Crystal	Space group	Case	Functional	Volume [Å³/atom]	experiment
2H-WS2	P63/mmc, no. 194	-	GFN1-xTB (tight binding)	17	volume 17.68 Å³/atom (diffraction)
ErNbS4	I-4m2	-	GGA-PBE	25	-
SnZrGe2Se8	Pmm2, no. 25	-	PBE+D3(BJ)	24	-
InGaNAs	R3m, no. 160	-	SevenNet-l3i5 (machine-learned potential)	20	-
CoPt2NiGe4	Pm, no. 6	-	r²SCAN	15	-
Ni3Sn-type MoRh3	-	-	GGA-PBE	14	volume 14.02 Å³/atom (diffraction)
MgZnO2	R-3m	+2% biaxial strain in the (0001) plane	PET-OMat-S (machine-learned potential)	10	-
ZnCdGaSc3O8	R3m	-	r²SCAN	12	-
CdSnSb2	P3m1	at 3 GPa	PET-OMat-S (machine-learned potential)	34	-
Ti3TaSi4	Pmmm, no. 47	-	TPSS	15	-
Ga2AlB3As6	P3m1, no. 156	-	PBE+D3(BJ)	16	-
NiMn	P4/mmm	+0.75% uniaxial strain along [001]	MEAM (force field)	12	unstrained NiMn (P4/mmm): volume 11.89 Å³/atom (diffraction)
HfSn2GeO8	Pmmm	+1.6% biaxial strain in the (100) plane	GGA-PBEsol	12	-
SrFe2ZrO6	P4/mmm	at 12 GPa	MACE-MPA-0 (machine-learned potential)	11	-
CuNiSe2	P3m1, no. 156	ε_biax = -1% in the (0001) plane	r²SCAN	18	-
GaIn3Sb4	Amm2, no. 38	-	GGA-PBEsol	33	-
orthorhombic TiNiSi	-	uniaxial strain ∥ [010]: -1.5%	MACE-MPA-0 (machine-learned potential)	13	unstrained TiNiSi (Pnma): volume 13.19 Å³/atom (diffraction)
orthorhombic NiGe	Pnma, no. 62	uniaxial strain ∥ [001]: -0.5%	LDA	13	unstrained NiGe (Pnma): volume 13.40 Å³/atom (diffraction)
zeta′-Au5Sn	-	uniaxial strain ∥ [1-100]: -1.5%	PET-OMat-S (machine-learned potential)	19	unstrained Au5Sn (R32): volume 17.88 Å³/atom (diffraction)
NaLiSO	P3m1, no. 156	-	AM05	17	-
CdZnS2	P-4m2, no. 115	-	r²SCAN	22	-
PdNiSn2	Pmc21, no. 26	uniaxial strain ∥ [010]: -1.5%	GGA-PBEsol	18	-
B-Ta2O5	-	ε_biax = +2.25% in the (010) plane	PET-MAD-S 1.6 (machine-learned potential)	12	unstrained Ta2O5 (Pmmm): volume 12.73 Å³/atom (diffraction)
Pd2NiPtGe4	Pm, no. 6	ε_biax = +3% in the (100) plane	GGA-PBEsol	16	-